DFT results

AM05 predicts that tetragonal Tl2CdSnSe4 in I-42m, No. 121 has an enthalpy of formation of -0.43 eV atom⁻¹.

r2SCAN+rVV10 predicts that filled skutterudite PrFe4P12 has an enthalpy of formation of -0.57 eV atom⁻¹.

r2SCANh gives tetragonal Zr2Ga in I4/mcm, No. 140 an enthalpy of formation of -0.55 eV atom⁻¹. As measured, it has a formation enthalpy of -160.2 kJ/mol (powder, high-temperature direct synthesis calorimetry).

DFT-r2SCAN predicts that D019 Mg0.75Cd0.25 has an enthalpy of formation of -0.08 eV atom⁻¹. When it is measured, the formation enthalpy is -22.6 kJ/mol for Mg3Cd (DO19).

DFT-r2SCAN gives antifluorite Rb2S in Fm-3m an enthalpy of formation of -1.21 eV atom⁻¹. Experimentally, it has a formation enthalpy of -83.2 kcal/mol (298 K).

SCAN gives Cu2Sb in P4/nmm an enthalpy of formation of 0.00 eV atom⁻¹. In experiments on it, the formation enthalpy is -2.75 kcal/mol.

r2SCAN+D4 predicts that ScCo2 in Fd-3m has an enthalpy of formation of -0.28 eV atom⁻¹. As measured, it has a formation enthalpy of -97.5 kJ/mol (give or take 0.022, by direct synthesis calorimetry).

r2SCAN+D3 gives Pt2Al3 in P-3m1 an enthalpy of formation of -1.07 eV atom⁻¹. In the lab, it shows a formation enthalpy of -475 kJ/mol (quoted from the de Boer and Pretorius compilations).

optB86b-vdW predicts that garnet-type Co3Al2Si3O12 has an enthalpy of formation of -2.30 eV atom⁻¹.

LAK predicts that D022 VNi3 in I4/mmm has an enthalpy of formation of -0.10 eV atom⁻¹.

RPBE predicts that red bronze KMo3O9 in C2/m, No. 12 has an enthalpy of formation of -1.95 eV atom⁻¹.

rev-vdW-DF2 predicts that cubic CoP3 in Im-3, No. 204 has an enthalpy of formation of -0.55 eV atom⁻¹. In experiments on it, the formation enthalpy is -48.9 kcal/mol (298 K).

DFT-r2SCAN gives delafossite CoPdO2 in R-3m an enthalpy of formation of -1.07 eV atom⁻¹.

optB86b-vdW predicts that α-Bi2O3 has an enthalpy of formation of -1.33 eV atom⁻¹. When it is measured, the formation enthalpy is -577 kJ/mol (298 K).

PBE0 gives LiEuPSe4 in Ama2 an enthalpy of formation of -1.04 eV atom⁻¹.

DFT-PBE predicts that L21 Co2FeGe has an enthalpy of formation of -0.15 eV atom⁻¹. In the lab, Co2FeGe (Fm-3m) shows a formation enthalpy of -46 kJ/mol, or -0.12 eV per atom (give or take 0.022, at 298 K, by direct synthesis calorimetry).

r2SCAN+D3 gives LiF an enthalpy of formation of -3.22 eV atom⁻¹. In experiments on it, the formation enthalpy is -146.3 kcal/mol (rock-salt).

DFT-PBEsol predicts that hexagonal CrSi2 has an enthalpy of formation of -0.47 eV atom⁻¹. Experimentally, it has a formation enthalpy of -83.7 kJ/mol (298 K, Knudsen effusion mass spectrometry).

BEEF-vdW predicts that α-MnAs in P6_3/mmc, No. 194 has an enthalpy of formation of -0.24 eV atom⁻¹. When it is measured, the formation enthalpy is -59 kJ/mol (single crystal, 298.15 K).

PBE+D3 predicts that orthorhombic Ba4Ru3O10 in Cmce, No. 64 has an enthalpy of formation of -1.99 eV atom⁻¹.

BLYP gives cubic NbN an enthalpy of formation of -0.85 eV atom⁻¹. In experiments on NbN (phase not stated), the formation enthalpy is -59 kcal/mol, or -1.28 eV/atom (298 K).

optB88-vdW predicts that NaVSi2O6 pyroxene has an enthalpy of formation of -2.74 eV atom⁻¹.

DFT-PBE gives double perovskite Cs2NaBiCl6 an enthalpy of formation of -1.66 eV atom⁻¹.

DFT-PBEsol predicts that tolbachite (CuCl2) in C2/m has an enthalpy of formation of -0.56 eV atom⁻¹. Experiment gives it a formation enthalpy of -220.1 kJ/mol (298 K).